SrAg6As2 in P4/mmm, neutral Sr-on-Ag antisite (site 3 of 3), 36-atom cell | r2SCAN+SOC | density of states within about 0.4 eV of the Fermi level 0.311 states/eV per atom
Ni$_3$Fe in P6$_3$/mmc, no. 194 | SCAN+rVV10 | density of states within about 0.2 eV of the Fermi level 0.657 states/eV per atom | spin polarisation near the Fermi level -60.36 % | largest spin moment on one atom 3.163 μB [expt.: Ni3Fe (Pm-3m): ordered moment = 2.97 μB (for Fe, neutron diffraction)]
Pd8AgZn2 in C2/m | PET-OMAD-S (machine-learned potential) | volume 14.4 Å³ per atom
Fe13Ga9 in C2/m, neutral H interstitial, 44-atom cell, Fe-rich | r2SCAN+rVV10 (remark: doubtful: it includes the strain energy of another functional's geometry) | defect formation energy 0.50 eV
Ba$_7$GaBi$_2$O$_2$ in I4/mmm, no. 139 | SevenNet-0 (machine-learned potential) (remark: without LO-TO splitting) | top optical phonon 249 cm⁻¹
GaSiO3 in P-31m | TASK | hole mass (harmonic mean over directions) 0.634 m_e
Ta2Cr2O11 in R-3m | PET-OMat-S+D3(BJ) (machine-learned potential) | volume 14.7 Å³ per atom
ordered SrAl$_{0.5}$In$_{0.5}$ in Cm, no. 8 | r²SCAN (remark: doubtful: the cell and its end members may not have kept one structure) | energy of mixing from SrAl and SrIn in the R-3m structure 15.95 meV/atom
Sc$_6$Te$_5$BrS$_6$ in Imm2, no. 44, middle pair | r2SCAN+D3(BJ)-ATM (remark: doubtful: it includes the strain energy of another functional's geometry) | interaction energy of the pair (negative for attraction) 0.045 eV
VAl$_2$Cl$_8$ in C2/c, no. 15, neutral vanadium-on-Al antisite, 44-atom cell | M06-SX | calculated widest gap near the Fermi level 3.293 eV | calculated gap between filled and empty levels 3.293 eV | net spin moment of the cell 14 μB | largest spin moment on one atom 2.715 μB
Sb$_2$Se$_2$Te in R$\bar{3}$m, no. 166, Pd dopant on a Sb site (Pd$_{\mathrm{Sb}}$), 1 in 14 | AK13 (remark: doubtful: the moment doesn't fit the electron count, so bands are partly filled on this k-mesh) | net spin moment of the cell 1.252 μB | largest spin moment on one atom 0.421 μB
NaTaOCl4, neutral Na vacancy in a sheet, 28-atom cell | HSEsol | calculated widest gap near the Fermi level 3.656 eV | net spin moment of the cell 1 μB | largest spin moment on one atom 0.071 μB
(101)-oriented BaPbCl$_4$ surface in P4/mmm, no. 123, 16.3 Å film | r²SCAN | surface energy 0.19 J/m²
Pb4Sn2Te5Se in C2/m | PET-OMAD-S (machine-learned potential) | energy of formation -0.37 eV per atom
TaPtS$_2$Se$_2$, two-dimensional (2D) nanosheet | HSE | density of states within about 0.4 eV of the Fermi level 0.390 states/eV per atom
IrPd$_2$Zn$_5$ in I4/mmm, no. 139, neutral Pd-on-Ir antisite (Pd$_{\mathrm{Ir}}$), 32-atom cell | r²SCAN | density of states within about 0.4 eV of the Fermi level 0.273 states/eV per atom
12H-CdI2 in P-3m1, sheet, 2 layers | HSEsol | calculated smallest direct gap 3.464 eV [expt.: CdI2 (P63mc): smallest direct gap = 3.8 eV (at an unstated temperature, by optical reflectivity, on a single crystal)]
LaSc$_2$NO$_2$ in P$\bar{3}$m1, no. 164, neutral Sc vacancy (V$_{\mathrm{Sc}}$), 24-atom cell | r²SCAN | density of states within about 0.4 eV of the Fermi level 0.197 states/eV per atom
(10$\bar{1}$0)-oriented Li$_2$TeF$_6$ surface in P$\bar{3}$1m, no. 162, 13.1 Å film | HSE | ionization potential 7.22 eV
NiSbAs in Pmn2$_1$, no. 31 | GGA-PBEsol | volume 18.2 Å³ per atom
YScO3 in Imma, Ba substituting for Y, 12.5% Ba | HSE | calculated widest gap near the Fermi level 3.969 eV | calculated gap between filled and empty levels 1.445 eV | net spin moment of the cell 1 μB | largest spin moment on one atom 0.790 μB [expt.: YScO3 (amorphous): band gap = 6.0 eV (film)]
ordered Hf$_{0.5}$Zr$_{0.25}$Ti$_{0.25}$Te$_2$ in C2/m, no. 12 | PET-OMat-S (machine-learned potential) (remark: doubtful: it includes the strain energy of another functional's geometry) | energy of formation -0.81 eV per atom
Sc$_2$TiNi$_3$ in P6$_3$/mmc, no. 194 | GGA-PBEsol | calculated band gap 0.00 eV
NaCl-type ErS | PBEsol+SOC (remark: not the ground state) | density of states within about 0.2 eV of the Fermi level 3.429 states/eV per atom | largest spin moment on one atom 2.204 μB | largest orbital moment on one atom, in size 3.434 μB
PtI$_2$Br in C2/c, no. 15 | r2SCANh | calculated band gap 0.90 eV
In2MnZr2S6 in C2/m, (010) surface, 16.3 Å film | r2SCAN+rVV10 (remark: not the ground state; doubtful: it includes the strain energy of another functional's geometry) | surface energy 0.97 J/m²
ordered Sn$_{0.25}$Ge$_{0.75}$Se$_{0.25}$Te$_{0.75}$ in Pm, no. 6, In dopant on a Sn site (In$_{\mathrm{Sn}}$), 1 in 4 | r²SCAN | calculated gap between filled and empty levels 0.000 eV
Rb6Te5Se in P31m | PBEsol+D3(BJ) (remark: doubtful: it includes the strain energy of another functional's geometry) | energy of mixing from RbSe and RbTe in the P-62m structure 2.063 meV/atom
(11$\bar{2}$0)-oriented YRhAl$_4$Ge$_2$ surface in R$\bar{3}$m, no. 166, 4.1 Å film | optB88-vdW | work function 4.22 eV
(010)-oriented Ga$_4$N$_3$As surface in Cm, no. 8, 8.4 Å film | HSEsol | ionization potential 5.48 eV
Cu$_2$ZnSiSe$_3$Te in Cm, no. 8, neutral Zn-on-Si antisite (Zn$_{\mathrm{Si}}$), 32-atom cell | r²SCAN | mean outward shift of the defect site's first shell of neighbours 0.093 Å | largest shift of a host atom 0.144 Å
LaAu9Zn3 in P-1, neutral Au interstitial, 26-atom cell, from the pure elements | r2SCAN+SOC (remark: doubtful: it includes the strain energy of another functional's geometry) | defect formation energy 1.30 eV